Calculated properties

ordered Mg0.8Zn0.2Se (space group Cmc21) by HSEsol (remark: without LO-TO splitting) → highest Γ-point phonon frequency 343 cm-1
LiMnTiO4 (space group C2/c) by r2SCAN (remark: without LO-TO splitting) → highest Γ-point phonon frequency 653 cm-1
Ga2Si2O7 (space group C2/m) by HSE06 (remark: without LO-TO splitting) → highest Γ-point phonon frequency 1232 cm-1
Ba3Sc4O9 (space group R-3m) by PBE0 (remark: without LO-TO splitting) → highest Γ-point phonon frequency 736 cm-1
Ag2HgSiSeS3 (space group Pc) by r2SCANh (remark: without LO-TO splitting) → highest Γ-point phonon frequency 511 cm-1
Al2GeTe (space group I-42d) by r2SCAN+rVV10 (remark: without LO-TO splitting) → highest Γ-point phonon frequency 390 cm-1
cubic PbZrO3 (space group Pm-3m) by PBE0 (remark: without LO-TO splitting) → highest Γ-point phonon frequency 548 cm-1
Zn2InCr3S8 (space group R-3m) by r2SCAN (remark: without LO-TO splitting) → highest Γ-point phonon frequency 380 cm-1
Cu2ZnIn2S5 (space group Cm) by r2SCAN (remark: without LO-TO splitting) → highest Γ-point phonon frequency 351 cm-1
In2GeS (space group I-42d) by r2SCAN+rVV10 (remark: without LO-TO splitting) → highest Γ-point phonon frequency 251 cm-1
SbSiTe3 (space group R-3) by r2SCAN+rVV10 (remark: without LO-TO splitting) → highest Γ-point phonon frequency 497 cm-1
NaSrVF6 (space group P212121) by r2SCAN+U (remark: without LO-TO splitting) → highest Γ-point phonon frequency 568 cm-1
ZnIn2SnP4 (space group I-42m) by r2SCAN+rVV10 (remark: without LO-TO splitting) → highest Γ-point phonon frequency 359 cm-1
In2TiO5 (space group Pnma) by r2SCANh (remark: without LO-TO splitting) → highest Γ-point phonon frequency 829 cm-1
Ba2ZnWO6 (space group Fm-3m) by r2SCANh (remark: without LO-TO splitting) → highest Γ-point phonon frequency 831 cm-1; vs measured: highest zone-centre phonon 822 cm⁻¹ (powder, Raman)
BaY2F8 (space group C2/m) by r2SCAN0 (remark: without LO-TO splitting) → highest Γ-point phonon frequency 460 cm-1
Ag2MnGeSe4 (space group I-4) by r2SCAN (remark: without LO-TO splitting) → highest Γ-point phonon frequency 258 cm-1
huanzalaite (MgWO4) by r2SCAN+U (remark: without LO-TO splitting) → highest Γ-point phonon frequency 920 cm-1; vs measured: highest zone-centre phonon 916.8 cm⁻¹ (wolframite, highest Raman-active mode (Ag); infrared modes not listed, Raman spectroscopy)
GaSe2 (space group P-1) by r2SCAN+D4 (remark: without LO-TO splitting) → highest Γ-point phonon frequency 315 cm-1
ScSbS3 (space group P21/m) by r2SCAN+rVV10 (remark: without LO-TO splitting) → highest Γ-point phonon frequency 330 cm-1
CuZn2AlSe4 (space group I-42m) by r2SCANh (remark: without LO-TO splitting) → highest Γ-point phonon frequency 356 cm-1
Cs3Tl(SO4)2 (space group P-3m1) by r2SCAN (remark: without LO-TO splitting) → highest Γ-point phonon frequency 1182 cm-1
CsGaS2-mC16 by r2SCAN (remark: without LO-TO splitting) → highest Γ-point phonon frequency 389 cm-1
Zn3MnS4 (space group P3m1) by r2SCAN+rVV10 (remark: without LO-TO splitting) → highest Γ-point phonon frequency 346 cm-1